formula  space group  case  theory  remark  computed E_gap [eV]  measured
CaAg2S2  I4_1/amd, #141  constrained to the SrAg2S2 lattice  vdW-DF  -  1.77  -
BiO2  C2/c  -0.8% uniaxial strain along [100]  hybrid DFT (HSE06)  doubtful: this method may have relaxed the cell to another structure than the given one  2.56  unstrained BiO2 (C2/c): band gap 2.0 eV (powder)
HgHfCl6  R-3, #148  uniaxial strain ε = +1.5% along [0001]  TASK  -  3.11  -
CdHg2SnTe4  I-4, #82  -  hybrid DFT (HSE06)  -  0.75  -
Mo4Ir3Rh  I4/mmm  -  DFT (r2SCAN)  -  0.00  -
Ba2SrZn  P4/mmm, #123  -  HSE12s  -  0.00  -
TaZrCN  P6_3mc, #186  constrained to the TaNbCN lattice  MS1  -  0.00  -
Ge6SiC  R3m, #160  uniaxial strain ε = +0.5% along [0001]  hybrid DFT (HSE06)  -  0.00  -
SnSi2Ge3  Cm  +2% biaxial strain in the (001) plane, other dimensions held  LC-ωPBE  -  4.74  -
TaMnCoAl  F-43m, #216  -  hybrid DFT (HSE06)  -  1.48  -
Nb4VCrC2N4  Cm  -  PBEsol+DMFT  -  0.00  -
In5As4Sb  R3m  at 0.5 GPa  r2SCAN0  -  0.72  -